Computed values

We ran r²SCAN+D3(BJ) on triclinic C18H10Cl2O2Se2 (space group P-1) (2 GPa) (remark: doubtful) and found that its electron effective mass m* is 5.62 mₑ.
We ran hybrid DFT (HSE06) on tetragonal Na2InH5 (space group P4/mmm) and found that its mean atomic volume is 15 Å³/atom.
We ran DFT (r2SCAN) on tetragonal Co2PtNi2Al5 (space group I4mm) and found that its net magnetic moment μ is 0.2 μB/atom.
When SnReS4 (space group C2/m) is calculated with DFT-PBEsol, the net magnetic moment μ is 0.2 μB/atom.
When LaSb (space group P4/mmm) is calculated with PBEsol+SOC, the mean density of states in a window of roughly ±0.2 eV centred on EF is 0.836 states/eV per atom.
We ran AM05 on cubic Sn3CdS4 (space group P-43m) and found that its computed smallest valence-to-conduction band gap at the same k-point is 0.759 eV.
We ran DFT-PBEsol on tetragonal OsCuC5N6O (space group I4mm) (remark: doubtful) and found that its electron effective mass m* is 2.22 mₑ.
When trigonal Bi2Se3 (space group P31c) is calculated with hybrid DFT (HSE06), the computed smallest valence-to-conduction band gap at the same k-point is 1.312 eV. Experiment gives Bi2Se3 (quintuple-layer structure, R-3m) a band gap of 0.3 eV (ARPES).
When orthorhombic Mn2Rh4NiPd (space group Cmmm) is calculated with DFT-PBEsol, the mass density is 11.01 g cm⁻³, the mean nearest-neighbour distance is 2.582 Å, the a-axis length is 7.301 Å, the b is 7.558 Å, the c is 3.752 Å and the average distance from the Mn site to its 12 nearest neighbors is 2.636 Å.
We ran DFT-PBEsol on NbIr2Co (space group Amm2) and found that its E_form is -0.5 eV/atom.
We ran hybrid DFT (HSE06) on tetragonal Zr2MoAu (space group P4/mmm) (remark: doubtful: it includes the strain energy of another functional's geometry) and found that its E_form is -0.4 eV/atom.
We ran DFT (r2SCAN) on trigonal NaLiCuF6 (space group P-31c) and found that its E_form is -2.1 eV/atom.